Computed values

TiSn3O8 [Immm, orthorhombic] | HSE06 hybrid DFT | calculated band gap: 3.43 eV
Ba3HfSn2O9 [P4/mmm], -3% biaxial strain in the (001) plane, other dimensions held | PET-OMat-S (machine-learned potential) | strain energy: 31.80 meV per atom | average in-plane stress (tensile positive): -12.51 GPa
B2 MgLu [Pm-3m, cubic] | DFT (PBE) | electronic density of states near the Fermi level (within about 0.2 eV): 1.101 states/eV per atom | ⟨vF⟩: 3.666 10⁵ m/s | orientationally averaged unscreened plasma frequency: 4.710 eV | bulk resistivity × MFP, directional mean: 10.15 10⁻¹⁶ Ω m²
fluorite-type AuGa2 | PET-OMat-S (machine-learned potential) | longitudinal sound velocity vl (polycrystalline): 3.365 km/s | vt (polycrystal): 1.397 km/s | ΘD (elastic): 173.9 K; vs lab value: Debye temperature 192 K (calorimetric, specific heat at 1.4-4.2 K)